First-principles data

According to r²SCAN, tetragonal Cu4O3 (I41/amd, no. 141) (-2.4% biaxial strain in the (110) plane) has a strain along the (110) plane normal of 4.311 %.
At the HSE06 level, rhombohedral PbInPd4Mn2 (R-3m, no. 166) shows a computed electronic band gap of 0.00 eV.
According to HSE06, Cu4CdSi2S7 (C2) has a density ρ of 4.097 g cm⁻³, a ⟨dNN⟩ of 2.210 Å, a lattice constant a of 11.63 Å, a lattice constant b of 5.439 Å, a lattice parameter c of 8.422 Å and a lattice angle β of the conventional cell of 100.0 deg.
According to LDA, orthorhombic HgIn4Te3 (Pmmm, no. 47) has a mean density of states in a window of roughly ±0.4 eV centred on EF of 0.434 states/eV per atom.
At the r2SCAN+D4 level, PN2Cl5 (P1) (at 1.5 GPa) shows a mh* (harmonic average over directions) of 3.769 m_e.
According to GFN1-xTB (tight binding), triclinic Pt8SeS7 (P1, no. 1) (+1.6% uniaxial strain along [010]) has an elastic strain energy of 0.489 meV atom⁻¹ and a stress along the uniaxial loading direction (positive for tension) of 0.589 GPa.
According to SevenNet-0 (machine-learned potential), tetragonal CuBa2Cl6 (I4/mmm, no. 139) has a ΔHf of -1.91 eV/atom.
At the HSE06 level, trigonal Zn2BeSe2Te (P3m1, no. 156) shows a volume of 22.9 Å³ per atom.
At the HISS level, trigonal Al4Cu5Co (P3m1, no. 156) (remark: doubtful: the run may have ended in a false, metastable or unconverged electronic or spin state) shows a mean density of states in a window of roughly ±0.2 eV centred on EF of 0.247 states/eV per atom, a spin polarization P close to the Fermi level of -3.05 % and a largest on-site spin moment of 1.934 Bohr magnetons.
According to CHGNet 0.3.0+D3(BJ) (machine-learned potential), monoclinic C10H2I2O2S2 (P21/c, no. 14) (at 1.5 GPa) (remark: doubtful: it relaxed to a cell whose proportions differ from the given one's by over 8%; without LO-TO splitting) has a maximum zone-center phonon frequency (no LO-TO splitting) of 3246 cm^-1.
At the r²SCAN level, rhombohedral KHCl2 (R-3m, no. 166) (remark: doubtful) shows a mh* (harmonic average over directions) of 2.032 m_e.
According to TM, trigonal Mn3Si2Te6 (P-31c, no. 163) (remark: not the ground state) has a mean density of states in a window of roughly ±0.4 eV centred on EF of 0.439 states/eV per atom, a spin polarization P close to the Fermi level of -3.22 % and a largest on-site spin moment of 4.088 Bohr magnetons. In experiments on it, the ordered moment is 4.55 μB (for Mn, neutron diffraction).
At the PET-MAD-S 1.6 (machine-learned potential) level, Sn5Zn2Se3Te4 (Imm2) shows a ΔHf of -0.31 eV/atom.
According to MEAM (force field), tetragonal AlFe7 (I4/mmm, no. 139) (+1.2% biaxial strain in the (001) plane) has an elastic strain energy of 2.255 meV atom⁻¹ and an average in-plane stress (σxx + σyy)/2 (tensile > 0) of 2.554 GPa.
According to r2SCAN+D3(BJ), beta-V2O5 has a volume of 11.2 Å³ per atom. Experimentally, V2O5 (Pmmn) has a volume of 12.80 Å³/atom (292 K, diffraction).
According to r2SCAN+rVV10, tetragonal Zn4Li5Ta (P4/mmm, no. 123) has a volume of 15.0 Å³ per atom.
According to PBEsol, Ta6FeP2 (P-62m) has a density ρ of 14.46 g cm⁻³, a ⟨dNN⟩ of 2.548 Å, a lattice constant a of 6.868 Å, a lattice parameter c of 3.383 Å and a ⟨d⟩ from the P site to its 9 NNs of 2.651 Å.
According to LDA, cubic Hg3BeS4 (P-43m, no. 215) has a mh* (harmonic average over directions) of 0.847 m_e.
According to r²SCAN, orthorhombic ZnAuY (Pnma, no. 62) has a volume of 20.3 Å³ per atom.
According to r²SCAN, trigonal Li14P2N6O3 (P-3, no. 147) (remark: doubtful) has an electron effective mass of 0.69 m_e.
At the PBEsol level, rhombohedral ZrCdO3 (R-3c, no. 167) shows a volume of 12.9 Å³ per atom.
At the r²SCAN level, tetragonal PdFeCaGe2 (I-4m2, no. 119) (remark: not the ground state) shows a mean density of states in a window of roughly ±0.2 eV centred on EF of 0.565 states/eV per atom, a spin polarization P close to the Fermi level of -21.61 %, a Voigt–Reuss–Hill shear modulus of 40.74 GPa, a Young's modulus E in the Hill approximation of 106.4 GPa, a second-order elastic constant C11 of 151.8 GPa and a second-order elastic constant C12 of 42.95 GPa.
At the AM05+SOC level, cubic TaP (Fm-3m, no. 225) shows a mean density of states in a window of roughly ±0.2 eV centred on EF of 0.669 states/eV per atom and an average vF of 7.091 10⁵ m/s.
According to HSE06+D3, IAtCl2 (P-1) (at 1.5 GPa) has a computed electronic band gap of 1.18 eV.
At the PBEsol level, tetragonal AuRbF4 (P4/mmm, no. 123) (at 2.5 GPa) shows a volume of 18.3 Å³ per atom. In the lab, AuRbF4 (I4/mcm) at ambient pressure shows a volume of 18.86 Å³/atom (diffraction).
According to LDA, ZrCo2Sb2 (P-3m1) has a mean density of states in a window of roughly ±0.2 eV centred on EF of 0.799 states/eV per atom.
At the PBEsol level, tetragonal AgMnSc2C (P4/mmm, no. 123) (remark: not the ground state) shows an aggregate compressional wave velocity VP of 5.752 km/s, a speed of sound (shear waves, polycrystal) of 3.394 km/s and a θD from elastic constants of 451.2 K.
According to DD-RSH-CAM, orthorhombic HgZnCdMgSe4 (Pmm2, no. 25) has a computed electronic band gap of 1.73 eV.
According to r²SCAN, rhombohedral ZnNa4P2 (R-3m, no. 166) has a ΔHf of -0.51 eV/atom.
At the HSE12s+SOC level, Mo2Re2S7Se (P3m1) (at 1.5 GPa) shows a computed electronic band gap of 0.00 eV.
At the HSE06 level, NaLaTi2O6 (P4/mmm) shows a computed electronic band gap of 3.40 eV.
At the MS-PBEl level, trigonal PtIrCa2O6 (P-3m1, no. 164) (on the lattice of Ba2IrPtO6) shows a magnetic moment of 0.09 Bohr magnetons per atom.